| crystal | symmetry | system | functional | remark | cell volume per atom [Å³/atom] | experimental value |
|---|---|---|---|---|---|---|
| Co₂MnSn | Fm-3m | +0.5% biaxial strain in the (111) plane | MACE-MPA-0 (machine-learned potential) | - | 13.5 | unstrained Co2MnSn (Fm-3m): volume 13.57 Å³/atom (diffraction) |
| LaNiSb | P63/mmc | +1.2% biaxial strain in the (10-10) plane | GGA-PBEsol | - | 23.2 | - |
| AlMo₅Nb₆ | Immm | - | r²SCAN | - | 16.7 | - |
| CoFe₃MnPd | P3m1 | - | r²SCAN | - | 12.8 | - |
| Cd₄MgS₈Zn₃ | P3m1 | -0.8% uniaxial strain along [0001] | r²SCAN | - | 22.7 | - |
| hexagonal Si₂W | - | +1.6% uniaxial strain along [1-100] | GGA-PBEsol | - | 13.5 | unstrained Si2W (I4/mmm): volume 13.48 Å³/atom (diffraction) |
| AlPd₃ | I4/mmm | - | EAM (force field) | doubtful: it relaxed to a cell whose proportions differ from the given one's by over 8% | 15.2 | - |
| Hf₃In₂ | R-3m | at 0.5 GPa | rSCAN | - | 21.5 | - |